First-principles data

Compound  Space group  Case  Theory  Remark  Result  lab value
wurtzite InN  P63mc, hexagonal  -  PBEsol  -  cell volume per atom 15.5 Å³/atom  volume = 15.39 Å³/atom (diffraction)
K2GaBO4  F-43m  at 5 GPa  r2SCAN  -  min. optical phonon freq. at Γ (imag. as negative) -234.2 cm⁻¹  -
NiVO3  Cmcm, orthorhombic  -  PBEsol  doubtful  total magnetic moment per atom 0.20 μ_B/atom  -
rock-salt SiC  Fm-3m, cubic  -  LDA  -  near-Fermi-level density of states (DOS, window half-width ≈ 0.2 eV) 0.153 states/eV per atom; mean Fermi speed 5.082 10⁵ m/s  -
In5GaAs6  Cm  +1.2% biaxial strain in the (001) plane  MACE-MPA-0 (machine-learned potential)  -  cell volume per atom 29.2 Å³/atom  -
HfSnSe4  P-4m2, tetragonal  -  PBE  doubtful: it includes the strain energy of another functional's geometry  E_f -0.61 eV per atom  -
Ti2ZrS3Se3  P3m1, trigonal  on the lattice of Hf2ZrS3Se3  PBE+D3(BJ)  doubtful  near-Fermi-level density of states (DOS, window half-width ≈ 0.2 eV) 0.155 states/eV per atom  -
SnGeSiS6  Cc, monoclinic  -  LAK  -  electron band mass 0.67 m_0  -
WMo3S8  Pmm2  -  MACE-MPA-0+D3(BJ) (machine-learned potential)  -  G_H 42.74 GPa; Young's modulus (Voigt–Reuss–Hill average) 107.5 GPa; Poisson's ratio from the Hill-averaged bulk and shear moduli 0.257  -
RuIrCo  P3m1, trigonal  -1.5% biaxial strain in the (0001) plane  PBEsol  -  lattice parameter a 2.604 angstrom; length of lattice vector c 6.368 angstrom; ρ_calc 15.65 g cm⁻³; mean nearest-neighbour distance 2.550 angstrom; minimum first-shell coordination distance d_min of Ir 2.589 angstrom; maximum distance from Ir to its first-shell neighbors 2.684 angstrom  -
Sn2SSe  Amm2, orthorhombic  at 1 GPa  rVV10  -  lattice parameter a 4.239 angstrom; length of lattice vector b 4.216 angstrom; length of lattice vector c 11.70 angstrom; ρ_calc 5.537 g cm⁻³; mean nearest-neighbour distance 2.691 angstrom; minimum first-shell coordination distance d_min of Sn 2.621 angstrom  -
ReMoS2Se2  -  freestanding sheet, +1.5% biaxial strain in its plane  rev-vdW-DF2  -  near-Fermi-level density of states (DOS, window half-width ≈ 0.2 eV) 0.579 states/eV per atom  -